Calculated properties

## Sn4As3 (R-3m)
r2SCAN results
a: 4.110 Å
cell length c: 36.42 Å
experiment: a = 4.087, c = 36.045 Å (X-ray diffraction)

## Zn4SSe2Te (Pmm2)
PBEsol results
a: 4.025 Å
unit cell dimension b: 4.028 Å
cell length c: 11.31 Å

## TiZr (Pmmn)
PBEsol results
a: 3.041 Å
unit cell dimension b: 4.879 Å
cell length c: 5.295 Å
mass density: 5.880 g/cm3
mean distance to the closest neighbouring atom: 2.972 Å
shortest interatomic distance d_min: 2.972 Å

## Pd4Ni2Ge3 (Amm2), Li_Pd (site 3 of 3), Li doping level: 12.5%
r2SCAN results
a: 3.423 Å
unit cell dimension b: 11.09 Å
cell length c: 6.544 Å
average distance from the impurity site to the 4 nearest atoms: 2.556 Å
relative change in volume per atom: -1.302 %

## Mg2Ag (I4/mmm), Sn_Mg, 1 out of 18
r2SCAN results
a: 3.331 Å
cell length c: 10.51 Å
average distance from the impurity site to the 14 nearest atoms: 3.194 Å
relative change in volume per atom: 1.049 %

## PtNiCuZn (Pmm2)
PBE results
a: 2.695 Å
unit cell dimension b: 3.670 Å
cell length c: 5.308 Å
mass density: 12.10 g/cm3
mean distance to the closest neighbouring atom: 2.597 Å
shortest interatomic distance d_min: 2.579 Å

## fergusonite YNbO4 (C2/c), N substituting for O (3-fold site), 12.5% N
PBEsol results
a: 7.123 Å
unit cell dimension b: 10.95 Å
cell length c: 5.101 Å
mean separation between the doped site and its nearest neighbour (NN): 1.911 Å
relative change in volume per atom: 1.496 %

## GeSi5 (P-3m1), Bi_Ge, 1 out of 6
PBE results
a: 3.920 Å
cell length c: 19.25 Å
average distance from the impurity site to the 4 nearest atoms: 2.660 Å
relative change in volume per atom: 1.584 %

## α-beryllium iodide
PBE+D3(BJ) results
a: 5.919 Å
unit cell dimension b: 11.25 Å
cell length c: 5.958 Å
experiment: a = 6.025, b = 11.316, c = 6.035 Å (diffraction, on the paper's own axes)

## ThCr2Si2-type BaRu2As2, Ge_As, 1 out of 10
PBE results
a: 4.213 Å
cell length c: 12.20 Å
average distance from the impurity site to the 4 nearest atoms: 2.452 Å
relative change in volume per atom: -0.182 %

## In4Se3S (P3m1)
PBE+D3(BJ) results
a: 3.998 Å
cell length c: 16.48 Å

## marcasite-type RuP2 (Pnnm), Rh substituting for Ru, 1 in 8
PBE results
a: 5.149 Å
unit cell dimension b: 5.914 Å
cell length c: 2.904 Å
average distance from the impurity site to the 6 nearest atoms: 2.393 Å
relative change in volume per atom: 0.208 %

## Ge5Si3 (P1)
PBEsol results
a: 3.957 Å
unit cell dimension b: 6.840 Å
cell length c: 6.848 Å

## InGa5As3Sb3 (P3m1), Se substituting for Sb (site 2 of 3), 1 in 9
LDA results
a: 4.155 Å
cell length c: 20.58 Å
average distance from the impurity site to the 4 nearest atoms: 2.547 Å
relative change in volume per atom: -0.473 %

## Ti2SSe2Te (P-3m1), P substituting for Se (site 1 of 2), 8.33% P
PBE+D3(BJ) results
a: 3.431 Å
cell length c: 25.17 Å
average distance from the impurity site to the 3 nearest atoms: 2.382 Å
relative change in volume per atom: -0.532 %

## Pt4GeSi3 (Pm), Ag_Pt (site 3 of 4), 1 out of 16
PBEsol results
a: 5.644 Å
unit cell dimension b: 3.630 Å
cell length c: 5.981 Å
average distance from the impurity site to the 10 nearest atoms: 2.711 Å
relative change in volume per atom: 0.646 %